First-principles data

DFT (PBEsol) gives WRu2In [Fm-3m] a ΔE_f of 0.1 eV per atom.
vdW-DF2 gives Cd2HfAlPd4 [P4/mmm] (1/1 superlattice) (remark: doubtful: it includes the strain energy of another functional's geometry) a ΔE_f of -0.4 eV per atom.
PET-OMAD-S (machine-learned potential) predicts that Pb3SnSe2S2 [Pmm2] (2/2 superlattice) has a ΔE_f of -0.5 eV per atom.
revTPSS gives Zr2Rh [I4/mmm] (remark: doubtful: it includes the strain energy of another functional's geometry) a ΔE_f of -0.5 eV per atom.
r2SCAN meta-GGA gives La2Pd2Ga4SiGe [Pmn21] (2/2 superlattice) (remark: doubtful: the cells may differ in a second way, such as a distortion that only some of them made, so their differences needn't come from the stated change) a ΔE_f of -0.8 eV per atom.
MACE-MPA-0 (machine-learned potential) gives ZrTiMn2Co2Ga2 [P-4m2] (2/2 superlattice) a ΔE_f of -0.3 eV per atom.
rev-vdW-DF2 predicts that SrAu2Sn2 [P4/nmm] (remark: doubtful: it includes the strain energy of another functional's geometry) has a ΔE_f of -0.6 eV per atom.
PET-OMat-S (machine-learned potential) gives HfTiCr4 [F-43m] (1/1 superlattice) a ΔE_f of -0.1 eV per atom.
SevenNet-0+D3(BJ) (machine-learned potential) predicts that HfTiZr2S2Se6 [Pm] (1/1 superlattice) has a ΔE_f of -1.4 eV per atom.
DFT (PBEsol) predicts that Pd6SnPb [R-3m] (2/2 superlattice) has a ΔE_f of -0.4 eV per atom.
In experiments on TiPd3 (P63/mmc), the formation enthalpy is -260 kJ/mol. r2SCAN+SOC predicts that L12 TiPd3 (remark: doubtful: it includes the strain energy of another functional's geometry) has a ΔE_f of -0.7 eV per atom.
MACE-MPA-0 (machine-learned potential) predicts that Fe2Co4AlGa [P4/nmm] (2/2 superlattice) has a ΔE_f of -0.3 eV per atom.